* InCa3 (Fm-3m, No. 225), -0.75% biaxial strain in the (111) plane: GGA-PBEsol (remark: without LO-TO splitting) highest zone-center phonon 189 cm⁻¹
* CuAu-I ordered GaInAs2: DFT-LDA (remark: without LO-TO splitting) highest zone-center phonon 247 cm⁻¹
* GeSe2 (I-42d): GGA-PBEsol (remark: doubtful) electron effective mass 0.53 electron masses
* alpha-CsSO2F (Pnma): GGA-PBEsol lattice constant a 8.865 Å, lattice constant b 6.319 Å, lattice constant c 7.835 Å, density 3.268 g/cm³, mean distance to the nearest neighbour 1.857 Å, shortest distance from F to its first shell of neighbours 1.754 Å; vs observed: a = 7.91, b = 6.661, c = 7.989 Å (powder, on the paper's own axes)
* Zn2PH (P-6m2): DFT-LDA lowest optical phonon at the zone centre (negative if imaginary) -427.7 cm⁻¹
* CaCO3 (Pnma, No. 62), +1.6% biaxial strain in the (001) plane, other dimensions held: GGA-PBEsol energy relative to the unstrained cell 3.127 meV/atom, mean in-plane stress, positive in tension 2.753 GPa
* HgZnSSe (R3m), +1% biaxial strain in the (0001) plane: Stillinger-Weber (force field) energy relative to the unstrained cell 1.683 meV/atom, mean in-plane stress, positive in tension 1.137 GPa
* TiZrBa2O6 (P4/mmm, No. 123), -1.5% biaxial strain in the (001) plane: GGA-PBE calculated band gap 1.9 eV; vs observed: unstrained TiZrBa2O6 (alloy, Pm-3m): band gap 3.3 eV (diffuse reflectance)
* Bi2NbTa (Pc, No. 7): HSE (remark: doubtful: the step to a band edge, which was taken from another method's bands, may not hold here) calculated band gap 0.0 eV
* Sn5Ge7 (Cm, No. 8): GGA-PBEsol volume 28 Å³ per atom
* TaSSe (P6_3mc, No. 186): r²SCAN density of states within about 0.2 eV of the Fermi level 0.766 states/eV per atom
* MoWTaP3 (P3m1, No. 156), +1.5% uniaxial strain along [0001]: PET-MAD-S 1.6 (machine-learned potential) volume 15 Å³ per atom
* RbSbF6 (R-3, No. 148), on the lattice of RbAsF6: HSE06@PBE calculated smallest direct gap 7.895 eV
* LiNbCl6 (R-3), -2.4% uniaxial strain along [0001]: PET-OMat-S (machine-learned potential) energy relative to the unstrained cell 1.157 meV/atom, uniaxial stress, positive in tension -0.601 GPa
* In2O3 (C2/m): GGA-PBEsol (remark: doubtful: it includes the strain energy of another functional's geometry) formation energy -1.6 eV per atom; vs observed: In2O3 (Ia-3): formation enthalpy -930.9 kJ/mol (298 K)
* YZn3PAs2 (P-6m2), +2.25% biaxial strain in the (11-20) plane, other dimensions held: PET-OMAD-S (machine-learned potential) energy relative to the unstrained cell 10.12 meV/atom, mean in-plane stress, positive in tension 2.727 GPa
* In4PAs2Sb (Amm2): GGA-PBE volume 30 Å³ per atom
* orthorhombic FeB4, at 5 GPa: GGA-PBEsol density of states within about 0.2 eV of the Fermi level 0.325 states/eV per atom
* GaScO3 (R-3), +0.75% uniaxial strain along [11-20]: GGA-PBEsol mean transverse strain -0.260 %
* TiPb2SiO6 (Fm-3m, No. 225): GGA-PBEsol lowest optical phonon at the zone centre (negative if imaginary) 83.87 cm⁻¹, mean electronic relative permittivity 7.372, long-wavelength refractive index (mean over directions) 2.715, birefringence (extraordinary less ordinary index) 0.000
* TaTiO4 (Pmn2_1, No. 31): LAK calculated band gap 0.0 eV
* AgInO2 (R3m): MACE-MPA-0 (machine-learned potential) formation energy -1.1 eV per atom
* ZnAlInO4 (R3m, No. 160), +1% biaxial strain in the (0001) plane: GGA-PBE strain normal to the (0001) plane -0.872 %
* Zn2Cd3MgO6 (Cm, No. 8): SevenNet-l3i5 (machine-learned potential) formation energy -1.4 eV per atom
* Cu4SbAs (P4mm, No. 99): optB88-vdW volume 16 Å³ per atom
* NbTaFe2O8 (Imm2, No. 44): GGA-PBEsol (remark: not the ground state) magnetic moment 0.8 μB per atom
* FeLiP (P4/nmm, No. 129), +3% uniaxial strain along [001]: r²SCAN calculated band gap 0.0 eV
* AlGaN2 (P3m1, No. 156): GGA-PBEsol electron effective mass 0.27 electron masses
* Ti3La4O12 (R-3, No. 148), -2.25% biaxial strain in the (0001) plane: HSE calculated band gap 4.6 eV; vs observed: Ti3La4O12 (R-3): optical gap 3.9 eV (at an unstated temperature, from a diffuse-reflectance Tauc plot, on a powder)
* 1T-HfSe2, -0.5% uniaxial strain along [11-20]: PBE+D3(BJ) (remark: without LO-TO splitting) highest zone-center phonon 221 cm⁻¹
* BaTl2 (P63/mmc): GGA-PBE (remark: doubtful) density of states within about 0.2 eV of the Fermi level 0.190 states/eV per atom
* AlGa2As3 (Imm2, No. 44), -1% biaxial strain in the (001) plane: GGA-PBEsol hole mass (harmonic mean over directions) 0.132 m_e, energy relative to the unstrained cell 1.730 meV/atom, mean in-plane stress, positive in tension -1.162 GPa